monoclinic Na3YCl6: theory against experiment

Volume
- calculated, r2SCAN+rVV10: 24.31 Å³/atom
- calculated, DFT-r2SCAN: 25.02 Å³/atom
- calculated, PET-OMat-S (machine-learned potential): 26.16 Å³/atom
- calculated, the RPA on the volume (on r2SCAN's orbitals): 24.24 Å³/atom
- calculated, DFT-PBEsol: 24.78 Å³/atom
- measured: 25.23 Å³/atom (293 K, diffraction)